Simulation summary

Formula  Space group  System  Theory  Remark  Result  expt.
PtZnOSe  R3m  -  PET-OMat-S (machine-learned potential)  -  compression modulus 88 GPa  -
Li₅CoOF₅  Cmmm  -  PBE+U  -  largest local magnetic moment (spin contribution) 2.750 Bohr magnetons  -
beta-MoGe2  I4/mmm  -  PBE  without LO-TO splitting  highest-frequency Γ mode without LO–TO splitting 258 cm^-1  -
Mg2GeSiO6  R3  +0.5% biaxial strain in the (0001) plane  PBEsol  -  out-of-plane strain normal to (0001) -0.272 %  -
Ta₃AlC₂ MAX phase  -  -  PET-OMat-S (machine-learned potential)  -  average volume per atom 13 Å^3/atom  volume = 13.18 Å³/atom (293 K, diffraction)
ordered KCl₀.₆Br₀.₄  R3̄m  -  PET-OMAD-S (machine-learned potential)  -  lowest ω_opt(Γ) (< 0 if imaginary) 37.59 cm^-1  -
ordered Mg₀.₅Zn₀.₅O  R3̄m  +1.6% (0001) biaxial strain  PBEsol  -  average volume per atom 10 Å^3/atom  -
Pb₂TiReO₆  Fm3̄m  -  PBE  doubtful: it includes the strain energy of another functional's geometry  formation energy from the elements -1.8 eV per atom  -
α-PbO2-type MgH₂  -  -1% (001) biaxial strain  PBE  -  maximum first-shell Mg–neighbour separation r_max 1.986 Å; out-of-plane strain normal to (001) 0.533 %  -
ordered Ge₀.₂₅Si₀.₇₅  R3  -  PET-OMAD-S (machine-learned potential)  -  formation energy from the elements 0.0 eV per atom  -
alpha-Si₃N₄  P31c  -1.5% (112̄0) biaxial strain  PBEsol  doubtful  directionally averaged hole effective mass (harmonic mean) 1.306 m_e  -
Cd₃Se₂Te  P3m1  +2% (0001) biaxial strain  bond-order (force field)  -  average volume per atom 30 Å^3/atom  -
Sr₂SeSO₆  Pm  -  PBE  -  electron effective mass 0.81 m_e  -
PtCuAl  Imm2  -  PET-OMat-S (machine-learned potential)  -  lowest ω_opt(Γ) (< 0 if imaginary) 119.6 cm^-1  -
Sn₂V₂Te₅  P3̄m1  -  rVV10  -  net magnetization 0.5 μB/atom  -
Be  P6₃/mmc  -  r2SCAN  -  lowest ω_opt(Γ) (< 0 if imaginary) 477.8 cm^-1  -
defect chalcopyrite CdIn₂Te₄  -  uniaxial strain ∥ [001]: +1.6%  HSE06  -  theoretical band gap 1.5 eV  unstrained CdIn2Te4 (I-4): band gap = 1.26 eV
Ca2ZrTiO6  Amm2  -  PBE  -  average volume per atom 14 Å^3/atom  -
HfTi₂TaO₈  Pm  -  MACE-MPA-0 (machine-learned potential)  -  lowest ω_opt(Γ) (< 0 if imaginary) 62.01 cm^-1  -
HfZrSnO₆  P3m1  P = 2.5 GPa  PBE  -  directionally averaged hole effective mass (harmonic mean) 0.992 m_e  -
AuCu3-type ScIn₃  -  uniaxial strain ∥ [111]: -3.6%  LDA  -  electronic density of states near the Fermi level (within about 0.2 eV) 0.490 states/eV per atom  -
vacancy-ordered double perovskite Rb₂PtI₆  -  +3% (001) biaxial strain  PBEsol  -  strain energy per atom 2.429 meV/atom; mean in-plane stress (negative in compression) 0.285 GPa  -
Al₄B₄N₇P  Pm  -  LDA  doubtful: it includes the strain energy of another functional's geometry  formation energy from the elements -1.0 eV per atom  -
ordered Ag₂Se₀.₅Te₀.₅  Pc  P = 1 GPa  HSE06@PBE  -  theoretical smallest valence-to-conduction band gap at the same k-point 0.512 eV  -
GeSiO4  C2  -0.5% uniaxial strain along [001]  PET-OMat-S (machine-learned potential)  -  strain energy per atom 0.096 meV/atom; applied uniaxial stress (σ > 0 for tension) -0.387 GPa  -
In₃GaAl₂N₆  P3m1  uniaxial strain ∥ [112̄0]: -0.8%  PBE  -  ⟨ε_⊥⟩ 0.208 %  -
wurtzite InP  P6₃mc  [0001] axis strained by +4.5%, remaining dimensions unchanged  PBE  -  lowest ω_opt(Γ) (< 0 if imaginary) 56.47 cm^-1  -
SiO₂  Pna2₁  -1.5% (001) biaxial strain  PBE+D3(BJ)  -  electron effective mass 0.54 m_e  SiO2 (amorphous): electron mass = 0.5 m_e (film, tunnelling effective mass, thermally grown thin oxide, Fowler-Nordheim tunnelling)
Mn₆FeNi₇  P4/mmm  -  PBEsol  -  electronic density of states near the Fermi level (within about 0.4 eV) 0.872 states/eV per atom; spin polarization near the Fermi level -50.61 %; largest local magnetic moment (spin contribution) 3.521 Bohr magnetons  -
HfAu₂  I4/mmm  -  PBE  -  mass per unit volume 16.90 g cm⁻³; mean nearest-neighbour distance 2.920 Å; a-axis length 3.578 Å; lattice constant c 8.791 Å; average distance from the Hf site to its 10 nearest neighbors 2.926 Å  a = 3.52 Å (MoSi2 type)
In3GaO6  R3  -1.2% biaxial strain in the (11-20) plane  PET-MAD-S 1.6 (machine-learned potential)  -  average volume per atom 12 Å^3/atom  -
NbP  I4₁md  -  LDA  -  elastic modulus C44 107.6 GPa; ν (Hill average) 0.270; v_L (polycrystal) 7.356 km s⁻¹; isotropic aggregate V_S 4.132 km s⁻¹; Debye temperature from elastic wave velocities 550.7 K  C44 = 109 GPa (tetragonal non-centrosymmetric, single crystal, 77 K, ultrasound pulse-echo)